Simulation summary

We ran r²SCAN on rhombohedral IrIn6O12 in R-3, rhombohedral and found that its K0 is 170 GPa.
When Ta3C2 in R-3m is calculated with r²SCAN, the net spin moment is 0.00 μ_B/atom.
We ran r²SCAN on a (10-12) slab of hexagonal palladium(II) selenide (PdSe) in P6_3/mmc, hexagonal and found that its work function φ is 5.35 eV.
When Ag2CdSiS4 in I-42m is calculated with HSE06, the theoretical minimum direct band gap is 2.25 eV and the theoretical E_gap with SO coupling is 2.10 eV. In the lab, Ag2CdSiS4 (Pmn21) shows a band gap of 2.56 eV (powder, diffuse reflectance).